Computed values

| formula | space group | case | functional | remark | result | measured |
|---|---|---|---|---|---|---|
| ν-DyBO3 | - | point defect Ca_i | r²SCAN, against HSE06's band edges | 4f levels left out | donor ionization energy 1.57 eV; depth of the deepest CTL from the closest band edge 1.57 eV | - |
| hexagonal Ba-Rh-Ga compound BaRh3Ga2 | P6/mmm | neutral point defect v_Rh, Rh-rich conditions | DFT (r2SCAN) | - | defect formation enthalpy ΔHf 1.37 eV | - |
| rhombohedral MgZrO3 (magnesium zirconium oxide) | R-3 | - | DFT (r2SCAN) | - | formation energy from the elements -3.38 eV/atom | - |
| B1 YS | - | - | r²SCAN+rVV10 | - | direction-averaged CLTE at 300 K (full QHA with r2SCAN) 11.6 10⁻⁶/K; percentage of the positive CTE contribution offset by negative-Grüneisen modes at 300 K (r2SCAN) 0.00 % | - |
| tetragonal BeAg2GeS4 | I-42m | elements: Be and Ge | hybrid DFT (HSE06) | - | minimum Be/Ge site-exchange energy 1.11 eV | - |
| tetradymite-type Sb2Te2Se | - | - | the study of doping limits (r²SCAN+rVV10, against HSE06's band edges) | - | n-type doping limit below the conduction band minimum 0.03 eV; p-type doping limit above the VBM -0.55 eV | - |
| hexagonal Bi3OSe3 | P6_3/m | - | r²SCAN+rVV10 | - | calculated density 7.44 g/cm³; energy above the lowest-energy combination of other phases 121 meV atom⁻¹; E_coh per atom 3.17 eV/atom; electronic density of states at the Fermi level N(EF) 0.21 per eV per atom | - |
| B1 AlN | - | spin-restricted | DFT (r2SCAN) | - | mean atomic volume 8.2 A^3/atom | AlN (P63mc): volume = 10.43 Å³/atom (diffraction) |